[MACE-MPA-0 (machine-learned potential)] Ni, under biaxial strain of +1.5% in the (111) plane: volume = 11 Å³/atom [expt.: unstrained Ni (Fm-3m): volume 10.94 Å³/atom (293 K, diffraction)]
[PET-OMat-S (machine-learned potential)] Sn6AgNiAu4 [P3m1]: volume = 23 Å³/atom
[CHGNet 0.3.0 (machine-learned potential)] AlBiO3 [P4mm]: volume = 12 Å³/atom
[DFT (PBEsol)] CdZn2Mg3Te6 [P31m]: volume = 32 Å³/atom
[DFT-LDA] TiZr3S8 [Pmm2]: volume = 19 Å³/atom
[PET-OMat-S (machine-learned potential)] HfMoC2 [R-3m]: volume = 11 Å³/atom
[SevenNet-0 (machine-learned potential)] AlGaN2 [P3m1], P3m1 site ordering, fraction of unlike pairs = 50%: volume = 11 Å³/atom
[SevenNet-l3i5 (machine-learned potential)] AlGaB2As4 [Pmm2] (remark: doubtful: it relaxed to a cell whose proportions differ from the given one's by over 8%): volume = 19 Å³/atom
[PET-MAD-S 1.6+D3(BJ) (machine-learned potential)] AlGaIn2N4 [P3m1], uniaxial strain ε = +2.4% along [0001]: volume = 13 Å³/atom
[PET-OMAD-S+D3(BJ) (machine-learned potential)] Bi2SbSe3 [P3m1], +1% biaxial strain in the (0001) plane: volume = 27 Å³/atom
[DFT-LDA] Sn2SrO3 [P4/nmm]: volume = 20 Å³/atom
[DFT (PBE)] NaNbO3 [R3m]: volume = 13 Å³/atom [expt.: NaNbO3 (Pbcm): volume 11.89 Å³/atom (diffraction)]
[PET-OMat-S (machine-learned potential)] NiCo2RuSi8 [P2/m], under biaxial strain of -1% in the (001) plane: volume = 14 Å³/atom
[PET-OMat-S (machine-learned potential)] Sn3Si5 [Cm], uniaxial strain ε = -3.6% along [100]: volume = 25 Å³/atom
[PET-OMat-S (machine-learned potential)] Pt2CsSe3 [R-3m], under biaxial strain of -1% in the (10-10) plane: volume = 29 Å³/atom
[DFT (PBE)] Zn5S4Te [R3m]: volume = 22 Å³/atom
[DFT (PBEsol)] Bi [C2/m]: volume = 32 Å³/atom [expt.: Bi (R-3m): volume 35.38 Å³/atom (diffraction)]
[DFT-LDA] InCuPI [I2_12_12_1]: volume = 26 Å³/atom
[r2SCAN meta-GGA] NaInTe2 [I4/mcm], at 1 GPa: volume = 31 Å³/atom [expt.: NaInTe2 (I4/mcm) at ambient pressure: volume 31.53 Å³/atom (diffraction)]
[MACE-MPA-0 (machine-learned potential)] CuAu-ordered Ga2PAs, under biaxial strain of -0.8% in the (001) plane: volume = 22 Å³/atom
[DFT-LDA] ZnBi2TiO6 [P4mm]: volume = 13 Å³/atom
[DFT (PBE)] Co8GeSi7 [Pm]: volume = 12 Å³/atom
[PW91] Pb2SnCd2Te5 [R3m]: volume = 32 Å³/atom
[SevenNet-l3i5 (machine-learned potential)] AlIn2Cu3O6 [P-3m1], under biaxial strain of +0.5% in the (10-10) plane: volume = 13 Å³/atom
[MS2] NbTi2CN2 [P3m1]: volume = 10 Å³/atom
[DFT-LDA] MoW3O12 [I4mm], uniaxial strain ε = -1% along [110]: volume = 14 Å³/atom
[PET-OMat-S (machine-learned potential)] AlAgPtNi [F-43m]: volume = 15 Å³/atom
[PBE+U] Er4EuZn15 [R-3m]: volume = 19 Å³/atom
[MACE-MPA-0 (machine-learned potential)] MnCr2O4 [F-43m]: volume = 11 Å³/atom [expt.: MnCr2O4 (Fd-3m): volume 10.72 Å³/atom (diffraction)]
[SevenNet-l3i5 (machine-learned potential)] Co5Y [P6/mmm], under biaxial strain of -1% in the (0001) plane: volume = 14 Å³/atom [expt.: unstrained Co5Y (P6/mmm): volume 14.02 Å³/atom (diffraction)]
[r2SCAN meta-GGA] Pb3Na [Pm-3m]: volume = 29 Å³/atom [expt.: volume 28.93 Å³/atom (diffraction)]
[MACE-MPA-0 (machine-learned potential)] wurtzite AlSb: volume = 30 Å³/atom [expt.: AlSb (F-43m): volume 28.86 Å³/atom (diffraction)]